First-principles data

formula & symmetry & case & theory & remark & result & experiment \\
\hline
orthorhombic Br2Pb & Cmce, #64 & - & LDA & - & volume 33.6 Å3/atom & Br2Pb (Pnma): volume 30.34 Å³/atom (diffraction) \\
monoclinic HfTaTe4 & P2/m, #10 & - & r2SCAN+SOC & - & N(E) within ~0.4 eV of EF 0.470 states/eV per atom & - \\
orthorhombic Bi2Se3 & - & - & r2SCAN+D4 & - & calculated minimum vertical band gap 1.296 eV & Bi2Se3 (tetradymite, R-3m): band gap 0.27 eV (298 K) \\
TiRu2NbO8 & Cmm2 & neutral Ru vacancy (site 1 of 2), 24-atom cell & PBEsol & - & average outward movement of the atoms coordinating the defect site 0.138 Å; largest displacement magnitude among host-lattice atoms 0.285 Å & - \\
orthorhombic ZnSb & Pbca & (010) surface, 3.9 Å film & PBE & - & electron affinity χ 3.65 eV & - \\
trigonal AsGa5InP5 & P3m1, #156 & - & HSE06 & - & calculated width of the largest electronic gap close to EF 1.602 eV; calculated highest occupied to lowest unoccupied eigenvalue gap 1.602 eV & - \\
monoclinic Br3In & C2/m, #12 & atomically thin sheet, 2-layer & HSE06@PBE & - & electron affinity χ 4.13 eV & - \\
Ga6SSe2Te3 & - & atomically thin sheet & r2SCAN & - & maximum phonon frequency at Γ (simulation cell) 300.6 cm-1 & - \\
monoclinic NbO4Y & P2/c, #13 & - & PBE & - & calculated energy gap 3.37 eV & NbO4Y (monoclinic fergusonite, C2/c): band gap 4.55 eV (powder, UV-vis diffuse reflectance) \\
zinc-blende ZnS & F-43m & (110) surface, 7.6 Å film & r2SCAN & - & surface energy σ 0.54 J/m^2 & - \\
zinc-blende GaSb & F-43m & - & revPBE & doubtful: it includes the strain energy of another functional's geometry & E_f -0.19 eV/atom & formation enthalpy -0.217 eV per atom \\
tetragonal AgK & P4/mmm, #123 & - & r2SCAN+D4 & doubtful: the cell and its end members may not have kept one structure & mixing energy relative to K and Ag in the Fm-3m structure 194.5 meV atom⁻¹ & - \\
tetragonal HfO4Sn & P-42_1m, #113 & (100)-oriented surface, 4.8-Å-thick slab & HSE06@PBE & - & E_vac − E_VBM 9.04 eV & - \\
Pb4TeSSe2 & P4mm & (110) surface, 15.4 Å film & PBE & - & electron affinity χ 3.96 eV & - \\
SiTi & - & (010) surface slab, around 8 angstroms thick, outermost titanium swapped out for molybdenum & LDA & - & N(E) within ~0.2 eV of EF 0.797 states/eV per atom; highest spin moment of any atom 0.000 Bohr magnetons & - \\
2H-MoS2 & - & neutral sulfur on the molybdenum site, Mo-rich chemical potentials, 24 atoms per supercell, biaxial ε∥ = +1% in (0001) & MACE-MPA-0+D3(BJ) (machine-learned potential) & - & E_form 6.79 eV & - \\
MnSe & R-3m & neutral N interstitial, 28-atom cell & PBEsol & doubtful: the moment doesn't fit the electron count, so bands are partly filled on this k-mesh & net μ_spin per cell 0.852 Bohr magnetons; highest spin moment of any atom 4.048 Bohr magnetons & - \\
tetragonal ordered Si1.5Ge0.5C & I-4m2, #119 & (100)-oriented surface, 8.2-Å-thick slab & PBE+D3(BJ) & - & N(E) within ~0.2 eV of EF 0.187 states/eV per atom & - \\
Li8Se3S & Pm-3m & - & WC & - & E_f -1.32 eV/atom & - \\
monoclinic CoFe8Ni7 & P2/m, #10 & - & PBEsol & - & N(E) within ~0.4 eV of EF 0.892 states/eV per atom; spin polarization P close to the Fermi level -22.18 %; highest spin moment of any atom 2.534 Bohr magnetons & - \\
trigonal Pt2Se6Zr & P-3m1, #164 & arsenic dopant on a selenium site (site 2 of 3), substitution level 1/24 & GFN1-xTB (tight binding) & - & N(E) within ~0.4 eV of EF 0.592 states/eV per atom & - \\
CrZn2Te3 & Imm2 & (010) surface, 19.8 Å film & revPBE & - & calculated energy gap 0.00 eV & - \\
orthorhombic AgCuLa2Se4 & Pma2, #28 & - & SevenNet-0 (machine-learned potential) & - & E_f -1.31 eV/atom & - \\
tetragonal AlHf2RbS6 & P4/mmm, #123 & - & PBE & - & volume 25.8 Å3/atom & - \\
tetragonal AlBa2O6Ta & P4/mmm, #123 & neutral tantalum vacancy, supercell size: 40 atoms & r2SCAN & - & net μ_spin per cell 5 Bohr magnetons; highest spin moment of any atom 0.556 Bohr magnetons & - \\
monoclinic ordered W0.5Mo0.5Si2 & C2/m, #12 & neutral tungsten on the molybdenum site, supercell size: 36 atoms & PBEsol & - & average outward movement of the atoms coordinating the defect site 0.003 Å; largest displacement magnitude among host-lattice atoms 0.004 Å & - \\
Cu2Al3 & I4/mmm & Cd substituting for Al (next to 8 Al and 4 Cu), 1 in 15 & PBEsol & - & ΔE_sub 0.63 eV & - \\
trigonal Al2As3B & P3m1, #156 & (11-20)-oriented surface, 7.7-Å-thick slab & PW91 & - & E_vac − E_VBM 5.12 eV & - \\
monoclinic AlCu & C2/m, #12 & (100)-oriented surface, 17.3-Å-thick slab & PET-OMat-S (machine-learned potential) & - & surface energy σ 0.77 J/m^2 & - \\
monoclinic Al2Ga3InN6 & Cm, #8 & - & PBE & - & length of lattice vector a 11.97 Å; unit-cell parameter b 3.239 Å; unit-cell parameter c 7.714 Å; angle β between the conventional lattice vectors a and c 105.1 deg & - \\
cubic Al12W & Im-3, #204 & gallium dopant on an aluminum site, substitution level 1/24 & PBEsol & - & N(E) within ~0.4 eV of EF 0.330 states/eV per atom & - \\
tetragonal InN2Y & P4/mmm, #123 & (110)-oriented surface, 9.5-Å-thick slab & WC & - & calculated energy gap 0.00 eV & - \\